At the LDA level, monoclinic TaV3Co4Ge4 (Pm) shows a calculated band gap of 0.00 eV.
At the MS-PBEl level, tetragonal Ti4RuFe3 (I4/mmm) (I4/mmm chemical order, 50% hetero-pairs) (remark: doubtful: it includes the strain energy of another functional's geometry) shows a relative energy E_rel (reference: P4/mmm ordering) of 3.337 meV/atom.
According to r2SCAN+rVV10, rhombohedral Be2Zn5S7 (R3m) has a formation energy per atom of -1.06 eV atom⁻¹.
At the LDA level, orthorhombic TaSn2 (Fddd) shows a density of states N(E) averaged over approximately E_F ± 0.4 eV of 0.520 states/eV per atom.
According to PBEsol+D3, K2NiF4-type dicalcium germanate (I4/mmm) (-0.75% biaxial strain parallel to (100)) has an effective mass of electrons of 0.42 m₀.
According to r2SCAN+rVV10, hexagonal TiMoS2Te2 (P-6m2) (+0.75% biaxial strain parallel to (0001)) has a density of states N(E) averaged over approximately E_F ± 0.2 eV of 0.615 states/eV per atom, a spin polarization around the Fermi energy of 37.93 % and a largest on-site spin moment of 0.167 μB.
At the r²SCAN level, triclinic Hg6TeSe5 (P1) shows a mean atomic volume of 28.9 Å³/atom.
According to r²SCAN, TaS2 (R-3m) (at 4 GPa) has a density of states N(E) averaged over approximately E_F ± 0.2 eV of 0.471 states/eV per atom and a mean carrier speed at the Fermi energy of 5.612 10⁵ m/s.
According to PET-OMat-S (machine-learned potential), orthorhombic RuRhNiIr (Cmm2) has a formation energy per atom of 0.32 eV atom⁻¹.
At the PBEsol level, tetragonal zirconium digermanide (P4/nmm) shows a mean atomic volume of 18.6 Å³/atom. Experiment gives ZrGe2 (Cmcm) a volume of 17.78 Å³/atom (diffraction).
According to SCAN, orthorhombic IrRh3Al12 (Imm2) (shear strain of +3.6% between the [100] and [001] directions) has a calculated band gap of 0.00 eV.
At the HSE06 level, R-diniobium pentoxide (+2% biaxial strain parallel to (010)) shows a mean atomic volume of 14.2 Å³/atom. When unstrained Nb2O5 (C2/m) is measured, the volume is 14.64 Å³/atom (diffraction).
At the HSE06 level, α-cristobalite SiO2 (P41212) (+2.25% shear strain between [001] and [100]) shows a calculated band gap of 7.40 eV. In the lab, unstrained SiO2 (phase not stated) shows a band gap of 9.0 eV (indirect).
At the r²SCAN level, rhombohedral Sr3Rh7Cu2 (R-3m) (at a pressure of 2.5 GPa) shows a unit-cell edge length a of 5.343 Å, a length of lattice vector c of 25.38 Å, a ρ_calc of 8.816 g/cm3 and a mean NN distance of 2.694 Å.
According to rev-vdW-DF2, rhombohedral indium(II) selenide (+2.4% biaxial strain parallel to (10-10)) has a mean atomic volume of 30.9 Å³/atom.
According to PBEsol, rhombohedral Al5NAs2Sb2 (R3m) has a mean atomic volume of 22.5 Å³/atom.
According to r2SCAN+rVV10, trigonal VPt4SSe9 (P3m1) has a density of states N(E) averaged over approximately E_F ± 0.4 eV of 0.288 states/eV per atom, a spin polarization around the Fermi energy of 55.65 % and a largest on-site spin moment of 1.697 μB.
At the GAM level, PbBi2S4 (R-3m) (remark: doubtful: it includes the strain energy of another functional's geometry) shows a formation energy per atom of -0.28 eV atom⁻¹.
At the PBEsol level, La5As4Sb (I4/mmm) (-0.75% biaxial strain in the (001) plane) shows a density of states N(E) averaged over approximately E_F ± 0.2 eV of 0.107 states/eV per atom, an E(ε) − E(0) of 1.967 meV/atom and a mean in-plane stress σ_∥ (positive = tensile) of -1.397 GPa.
According to MACE-MPA-0+D3(BJ) (machine-learned potential), SrLu2HfO6 (R-3) (on the lattice of SrLa2HfO6) has a G_H of 51.15 GPa, a Young's modulus (Voigt–Reuss–Hill average) of 126.3 GPa, a single-crystal elastic constant C11 of 180.3 GPa, a single-crystal elastic constant C12 of 56.58 GPa, a single-crystal elastic constant C13 of 24.25 GPa and a single-crystal elastic constant C33 of 152.7 GPa.
At the MACE-MPA-0 (machine-learned potential) level, rhombohedral ordered In0.8Ga0.2P (R-3m) shows a single-crystal elastic constant C44 of 42.83 GPa, a Poisson's ratio (Hill) of 0.303, a longitudinal wave velocity of the polycrystalline aggregate of 4.869 km/s, a shear sound speed (polycrystalline) of 2.589 km/s and an elastic-constant Debye temperature T_D of 316.2 K.
At the HSE06 level, cubic Sn3PbTe4 (Pm-3m) (at a pressure of 3 GPa) shows a mean atomic volume of 30.8 Å³/atom.
At the HSE06 level, Rb2AuCuTe2 (C2/m) shows a mean atomic volume of 40.5 Å³/atom.
At the HSE06 level, Cd2ScPd3 (P4/mmm) (remark: doubtful: it includes the strain energy of another functional's geometry) shows a formation energy per atom of -0.76 eV atom⁻¹.
According to HSE06, hexagonal molybdenum monocarbide (P-6m2) (in the unit cell of VC) has a density of states N(E) averaged over approximately E_F ± 0.2 eV of 0.148 states/eV per atom, a G_H of 333.3 GPa, a Young's modulus (Voigt–Reuss–Hill average) of 843.5 GPa, a single-crystal elastic constant C11 of 906.5 GPa, a single-crystal elastic constant C12 of 442.3 GPa and a single-crystal elastic constant C13 of 335.4 GPa.
According to LAK, tetragonal Y6Sc2CN (P4/mmm) (remark: doubtful: it includes the strain energy of another functional's geometry) has a formation energy per atom of -0.34 eV atom⁻¹.
According to PBEsol, monoclinic La3Sc3P2As3Sb (Cm) has a mean atomic volume of 24.5 Å³/atom.
According to r²SCAN, Y5CoHg4 (P4/mmm) has a density of states N(E) averaged over approximately E_F ± 0.2 eV of 0.694 states/eV per atom, a spin polarization around the Fermi energy of 2.79 % and a largest on-site spin moment of 1.633 μB.
According to PBEsol, NaCuS (P63/mmc) has a mean atomic volume of 17.6 Å³/atom.
At the LDA level, tetragonal ordered Sn0.5Ge0.5S (P4/mmm) shows a mean atomic volume of 20.9 Å³/atom.
At the r²SCAN level, YCoZn4 (F-43m) (at 5 GPa) shows an effective mass of electrons of 0.74 m₀.
At the HSE06 level, monoclinic RbZn2Cl5 (C2) (remark: doubtful) shows a reciprocal of the direction-averaged inverse hole effective mass of 2.112 m₀.